DFT results

r²SCAN predicts that CuSn2SeS3 [R-3m] has a cell length a of 7.588 Å and a lattice constant c of 18.62 Å.

HISS predicts that the (100) surface of KNa2CrO4 [I-42m] (11.5 Å film) (remark: doubtful: it includes the strain energy of another functional's geometry) has a surface energy γ of 0.44 J/m^2.

r²SCAN predicts that Cd4 S2 Se1 Te1 [#8] has a formation energy of -0.70 eV per atom.

GGA-PBEsol gives Fe7 Ir1 [#139] an average volume per atom of 11.6 Å^3/atom.

N12 predicts that In_Al in Ag1 Al1 Te4 Zn2 [#121] (1 out of 4) has a theoretical largest spacing between adjacent energy levels near the Fermi level of 1.025 eV and a theoretical E_LUMO − E_HOMO of 1.025 eV.

GGA-PBEsol predicts that As substituting for Bi in Bi4Ge3O12 [I-43d] (1 in 8) has an energy of substitution of 0.68 eV.

GGA-PBEsol gives neutral Ga_i in Ga2 La8 Si1 [#2] (33-atom supercell) a density of states N(E) averaged over approximately EF ± 0.4 eV of 1.052 states/eV per atom.

PET-OMAD-S (machine-learned potential) predicts that Mo3WPt8 [C2/m] has an average volume per atom of 14.9 Å^3/atom.

DD-r2SCANH gives As_Se in Be1 Se1 [#164] (1 out of 18) (remark: doubtful) a total magnetization of the cell of 0.000 μ_B and a largest on-site spin moment of 0.000 μ_B.

r2SCAN+D3(BJ) predicts that Bi substituting for Mg in wurtzite MgSe [P63mc] (1 in 24) (remark: doubtful: it includes the strain energy of another functional's geometry) has an energy of substitution of 4.02 eV.

MS0 gives a (0001) slab of hcp Sn [#194] (16.0 Å thick) (remark: doubtful) a vacuum work function of 4.26 eV. In the lab, Sn (β, I41/amd) shows a work function of 4.39 eV (photoelectric threshold).

HISS+SOC gives the (11-20) surface of InGaP2 [R-3m] (8.0 Å film) an E_vac − E_VBM of 5.56 eV.

SCAN+rVV10 predicts that a (010) slab of Mo1 Nb2 Ta1 W2 [#38] (9.0 Å thick) has a vacuum work function of 4.74 eV.

HSE gives S_Se in Al2 Mg1 Se4 [#111] (1 out of 16) an energy of substitution of -0.32 eV.

r2SCAN+rVV10 predicts that I6 Pb5 S2 [#12] has a cell length a of 14.40 Å, a cell length b of 4.450 Å, a lattice constant c of 14.64 Å, a density of 6.652 g cm⁻³, a mean NN distance of 3.003 Å and a lattice parameter β (conventional cell) of 98.05 deg. Experimentally, it has a = 14.338, b = 4.437, c = 14.552 Å (single crystal, single-crystal X-ray diffraction, on the paper's own axes) and a density of 6.743 g/cm³ (monoclinic, calculated from measured lattice parameters, X-ray diffraction).

GGA-PBEsol predicts that a (010) slab of B2 Ba2 Ni1 O6 [#12] (7.9 Å thick) has an E_vac − E_CBM of 4.28 eV.